Simulation summary

Formula	Space group	experimental value	Method	Remark	Result
rhombohedral titanium diselenide	R3̄m	TiSe2 (P-3m1): band gap 0.07 eV	HSE06	-	calculated band gap 0.00 eV
trigonal ordered Na₀.₅Li₀.₅BeBi	P3̄m1	-	PBEsol	doubtful: the cell is unstable against strain in DFT	elastic constant C11 100.6 GPa; elastic constant C12 23.29 GPa; elastic constant C13 11.70 GPa; elastic constant C33 41.87 GPa; elastic constant C44 -2.88 GPa